We ran PBEsol on Ag7Al in Pmmm, no. 47 (remark: without LO-TO splitting) and found that its highest-frequency Γ mode without LO–TO splitting is 225 cm^-1.
We ran PBEsol+DMFT on FeCoSi in P63/mmc (on the lattice of FeCoGa) and found that its largest lasting magnetic moment of any d shell in the paramagnetic regime is 1.738 Bohr magnetons, its largest equal-time local magnetic moment of any d shell is 2.279 Bohr magnetons and its quasiparticle mass enhancement 1/Z is 3.468.
When HfTiV2Ge2 in Cmcm, no. 63 is calculated with PBEsol, the V/N is 15 Å^3/atom.
We ran LDA on Zn2Si2As3Sb in C2, no. 5 and found that its V/N is 22 Å^3/atom.
When ZrNi3Ge2Si2 in Pm, no. 6 is calculated with mBEEF (remark: doubtful: it includes the strain energy of another functional's geometry), the ΔE_f is -0.4 eV per atom.
We ran rVV10 on C18H12Br4 in P-1 (-1.2% biaxial strain in the (001) plane) and found that its V/N is 12 Å^3/atom.
We ran r2SCAN on Cs2Ag2NiPdSe4 in Pmm2, no. 25 (remark: doubtful: the gap is so narrow that the bands may be crossed or inverted) and found that its calculated direct gap E_g,dir is 0.046 eV.
We ran LDA on NiRhF6 in R-3 and found that its magnetic moment per atom is 0.4 μB/atom.
We ran PBEsol on Ag2CO3 in P21/m (+0.75% uniaxial strain along [100]) and found that its electron effective mass m* is 0.78 m_0.
We ran GAM on Mo3GaC2 in P6_3/mmc, no. 194 (at the lattice parameters of Cr3GaC2) and found that its density of states within about 0.4 eV of the Fermi energy is 0.581 states/eV per atom.
We ran SCAN+rVV10 on MgCdHg2S4 in Pmm2, no. 25 and found that its electron effective mass m* is 0.12 m_0.
We ran r2SCAN on La2CuSn6 in Amm2 (+1% biaxial strain in the (001) plane) and found that its density of states within about 0.2 eV of the Fermi energy is 0.267 states/eV per atom, its strain energy per atom is 1.930 meV/atom and its mean in-plane stress (negative in compression) is 1.207 GPa.
When Cd4AgAl3 in P4/mmm, no. 123 is calculated with vdW-DF3-opt1, the V/N is 19 Å^3/atom.
When Cu4AgAl5 in P4/mmm, no. 123 (at the lattice parameters of Cu4NiAl5) is calculated with PBEsol, the density of states within about 0.2 eV of the Fermi energy is 0.314 states/eV per atom, the c11 is 142.0 GPa, the c12 is 181.5 GPa, the c13 is 180.6 GPa, the c33 is 156.5 GPa and the c44 is 63.47 GPa.
When In3GaAs2Sb2 in P3m1, no. 156 is calculated with r2SCAN, the ΔE_f is -0.2 eV per atom.
We ran TASK on CrCo7 in P4/mmm, no. 123 (under biaxial strain of -3% in the (001) plane) and found that its density of states within about 0.2 eV of the Fermi energy is 0.998 states/eV per atom, its spin polarization around the Fermi energy is -16.46 % and its largest local magnetic moment (spin contribution) is 2.460 Bohr magnetons.
When Cr3Au in Pm-3n, no. 223 (at the lattice parameters of V3Au) is calculated with PET-OMat-S (machine-learned potential), the bulk modulus B is 175 GPa.
When K2CdSnI6 in R3 is calculated with r2SCAN, the calculated density is 4.148 g/cm3, the mean nearest-neighbor separation is 3.127 Å, the a-axis length is 8.404 Å, the c-axis lattice parameter is 21.03 Å and the mean I-site bond distance (CN = 4) is 3.341 Å.
When HfSiC2 in P3m1, no. 156 is calculated with LDA, the calculated band gap is 0.8 eV.
When post-perovskite MgGeO3 in Cmcm is calculated with rigid-ion Morse (force field), the V/N is 9 Å^3/atom. Measurements on MgGeO3 (C2/c) find a volume of 10.88 Å³/atom (293 K, diffraction).
When CoRu in R-3m, no. 166 (at p = 9 GPa) is calculated with r2SCAN, the V/N is 12 Å^3/atom.
We ran GAM on ordered Mg0.25Hg0.75S in R3m, no. 160 (under biaxial strain of +1.5% in the (11-20) plane) and found that its V/N is 27 Å^3/atom.
We ran PBEsol on monoclinic perovskite BiMnO3 in C2/c, no. 15 (FM) and found that its density of states within about 0.4 eV of the Fermi energy is 0.176 states/eV per atom, its spin polarization around the Fermi energy is 52.21 % and its largest local magnetic moment (spin contribution) is 3.771 Bohr magnetons. As measured, BiMnO3 (monoclinic perovskite, C2) has an ordered moment of 3.2 μB (for Mn, 20 K, neutron powder diffraction).
We ran PBEsol on YFeB in P4/nmm, no. 129 and found that its frequency of the lowest Γ-point optical mode (negative values denote imaginary frequencies) is 106.8 cm^-1.